Computed values

When a silver-on-platinum substitution (Ag(Pt)) in FePt2Ni3 (P4/mmm) (12.5% Ag doping) is calculated with DFT-PBEsol, the lattice constant a is 2.638 Å, the c-axis length is 10.59 Å, the average nearest-neighbor distance at the 12-coordinate dopant site is 2.650 Å and the ΔV/V (per-atom volumes) is 0.305 %.
When the neutral gallium vacancy (V(Ga)) (site 1 of 2) in Ga2Al3P4As (Cm) (30-atom supercell, elemental reference states) is calculated with DFT (r2SCAN) (remark: doubtful: it includes the strain energy of another functional's geometry), the formation energy E_f is 4.95 eV.
Experimentally, the (100) surface of Ga2O3 (C2/m) has an electron affinity of 4 eV (single crystal, (100) face, photoemission spectroscopy). When the beta-Ga2O3(100) surface (C2/m) (6.0 Å thick film) is calculated with PW91, the electron affinity (EA) is 4.84 eV.
When an atomically thin sheet of MnZnBr4 (P2/m) (2 ML) is calculated with DFT (LDA), the magnetic moment per atom is 0.83 μ_B/atom.
We ran TASK on Ba2ZrPbO6 (Fm-3m) and found that its electron effective mass is 0.36 m_0.
When TiMoSi4 (F222) is calculated with DFT (r2SCAN), the density of states N(E) averaged over approximately E_F ± 0.4 eV is 0.323 states/eV per atom.
When a germanium-on-aluminum substitution (Ge(Al)) in YAlO3 (R32) (1 in every 8 substituted) is calculated with r2SCAN+D3(BJ)-ATM, the total spin magnetic moment of the cell is 1 μ_B and the largest on-site spin moment is 0.187 μ_B.
When an atomically thin sheet of Sb2Te3 (Pnma) (2 ML) is calculated with DFT (LDA), the IP is 4.66 eV.
We ran PBE0@PBE on the ordered Ga0.6Al0.4As(100) surface (Imm2) (8.1 Å thick film) and found that its IP is 5.86 eV.
When the neutral copper interstitial (Cu(i)) in TaCl2I2 (Immm) (30-atom supercell) is calculated with r2SCAN+D3(BJ), the total spin magnetic moment of the cell is 0.998 μ_B and the largest on-site spin moment is 0.253 μ_B.
When Cd3SeTe2 (P3m1) is calculated with DFT-PBEsol, the lattice constant a is 4.495 Å and the c-axis length is 22.06 Å.
We ran PET-MAD-S 1.6 (machine-learned potential) on CdSbS2Br (C2/m) and found that its formation energy per atom is -0.70 eV per atom.
We ran r2SCAN+rVV10 on SnMoSe2S2 (Pm) and found that its calculated bandgap is 0.00 eV.
We ran PBE+D3(BJ) on an atomically thin sheet of orthorhombic As (2 ML) and found that its IP is 4.16 eV.
When CrBr3 (R-3) is measured, a = 6.26, c = 18.2 Å (hexagonal cell) and the density is 4.6 g/cm³. When CrBr3 (R-3) is calculated with rev-vdW-DF2, the lattice constant a is 6.322 Å, the c-axis length is 18.22 Å, the calculated density is 4.609 g/cm3, the average nearest-neighbor distance is 2.503 Å and the average spacing between adjacent layers is 6.073 Å.
Experiment gives SrFeO3 (Pm-3m) an ordered moment of 2.96 μB (for Fe, at 2 K, by neutron diffraction, on a single crystal). We ran hybrid DFT (HSE06) on perovskite SrFeO3 and found that its largest on-site spin moment is 3.721 μ_B.
When the WMo5(100) surface (P2/m) (5.4 Å thick film) is calculated with DFT-PBEsol, the density of states N(E) averaged over approximately E_F ± 0.2 eV is 1.230 states/eV per atom.
When BiSb3Se2Te4 (Cm) is calculated with DFT-PBE, the lattice constant a is 21.50 Å, the b-axis length is 4.276 Å, the c-axis length is 7.409 Å, the calculated density is 6.125 g/cm3, the average nearest-neighbor distance is 2.897 Å and the interaxial angle β in the conventional cell is 98.38 °.
We ran DFT-PBE on Mg2SnSiN4 (Pm) and found that its volume per atom is 12.7 Å3/atom.
When the ordered Hf0.5Zr0.5O2(010) surface (P21/m) (3.6 Å thick film) is calculated with HSE06@PBE, the electron affinity (EA) is 1.94 eV.
When a neutral zinc-on-palladium antisite (Zn(Pd)) (next to 3 La, 3 Pd and 6 Zn) in LaYPd5Zn5 (P3m1) (36-atom supercell, elemental reference states) is calculated with DFT-PBEsol, the formation energy E_f is 0.80 eV.
We ran hybrid DFT (HSE06) on the rutile-type CaBr2(001) surface (P42/mnm) (8.8 Å thick film) and found that its IP is 7.38 eV.
When an atomically thin sheet of 3R-MoS2 (4 ML) is calculated with DFT (LDA), the calculated bandgap is 0.83 eV.
In the lab, bulk InSe (rhombohedral, R3m) shows a smallest direct gap of 1.35 eV. When an atomically thin sheet of γ-InSe (1 monolayer) is calculated with HSE06@PBE, the calculated direct gap E_g,dir is 2.375 eV.